First-principles data

## Bi2O2Se (I4/mmm), Te substituting for Se, 1 in 5
hybrid DFT (HSE06) results
lattice parameter a: 3.898 Å
cell length c: 12.35 Å
average distance from the dopant site to its 20 nearest neighbors: 3.580 Å
volume change per atom: 1.969 %

## Zn2SeTe (I-42d), Br substituting for Te, 1 in 8
DFT (r2SCAN) results
lattice parameter a: 5.913 Å
cell length c: 11.77 Å
average distance from the dopant site to its 4 nearest neighbors: 2.713 Å
volume change per atom: 0.775 %

## ordered Tl2S0.5Te0.5 (P-1)
DFT (PBEsol) results
lattice parameter a: 4.502 Å
b: 7.008 Å
cell length c: 7.028 Å
density: 8.574 g cm⁻³
average nearest-neighbor distance ⟨d_NN⟩: 2.940 Å
average distance between Te and its 6 nearest neighbours: 3.171 Å

## 2H-SnS2 (P-3m1), substitutional Ir on the Sn site (Ir_Sn), 1 in 9
r2SCAN+rVV10 results
lattice parameter a: 3.659 Å
cell length c: 5.779 Å
average distance from the dopant site to its 6 nearest neighbors: 2.379 Å
volume change per atom: -3.236 %

## BaCaCo2O5 (P4/mmm)
DFT (r2SCAN) results
lattice parameter a: 3.838 Å
cell length c: 7.521 Å
density: 5.624 g cm⁻³
average nearest-neighbor distance ⟨d_NN⟩: 2.084 Å
average distance between Co and its 5 nearest neighbours: 1.943 Å

## GaAl5N4P2 (Cm), substitutional Si on the P site (Si_P) (site 2 of 2), 1 in 8
DFT (r2SCAN) results
lattice parameter a: 17.90 Å
b: 3.316 Å
cell length c: 5.419 Å
average distance from the dopant site to its 4 nearest neighbors: 2.361 Å
volume change per atom: 0.231 %

## FeNi2 (Cmcm)
DFT (r2SCAN) results
lattice parameter a: 3.488 Å
b: 10.63 Å
cell length c: 3.553 Å
density: 8.729 g cm⁻³
average nearest-neighbor distance ⟨d_NN⟩: 2.460 Å
min. internuclear distance: 2.444 Å
measured: FeNi2 (awaruite, Pm-3m): density = 8.1 g/cm³ (natural mineral, specific gravity, minor Co, S and SiO2)

## NaGeP (R3m)
DFT (r2SCAN) results
lattice parameter a: 3.637 Å
cell length c: 17.01 Å

## Hf4Rh3Zn (I4/mmm), substitutional Ni on the Rh site (Ni_Rh) (14-fold site), 1 in 12
DFT (r2SCAN) results
lattice parameter a: 4.615 Å
cell length c: 13.12 Å
average distance from the dopant site to its 14 nearest neighbors: 3.023 Å
volume change per atom: -0.683 %

## Sc12FeRu17Sn6 (P-31m)
DFT (r2SCAN) results
lattice parameter a: 7.896 Å
cell length c: 10.84 Å

## CrPd5Te (P4/mmm)
DFT (r2SCAN) results
remark: not the ground state
lattice parameter a: 3.977 Å
cell length c: 7.451 Å

## TaWN2 (Cmc21), Hf substituting for Ta, 1 in 8
DFT (r2SCAN) results
lattice parameter a: 5.744 Å
b: 5.811 Å
cell length c: 5.041 Å
average distance from the dopant site to its 6 nearest neighbors: 2.234 Å
volume change per atom: 0.492 %

## CsRbSnI6 (F-43m), substitutional Fe on the Sn site (Fe_Sn), 1 in 4
DFT (r2SCAN) results
lattice parameter a: 11.68 Å
average distance from the dopant site to its 6 nearest neighbors: 2.768 Å
volume change per atom: -2.432 %

## KCdFCl2 (P21/m)
DFT (r2SCAN) results
lattice parameter a: 7.375 Å
b: 3.969 Å
cell length c: 9.442 Å

## perovskite CdSnO3, substitutional Bi on the Sn site (Bi_Sn), 25% Bi
DFT (r2SCAN) results
lattice parameter a: 5.672 Å
b: 8.031 Å
cell length c: 5.543 Å
average distance from the dopant site to its 6 nearest neighbors: 2.199 Å
volume change per atom: 4.173 %

## 2H-MoTe2 (P63/mmc)
r2SCAN+rVV10 results
lattice parameter a: 3.547 Å
cell length c: 14.22 Å
measured: a = 3.519, c = 13.963 Å (2H hexagonal, powder, 300 K, X-ray pair distribution function refinement)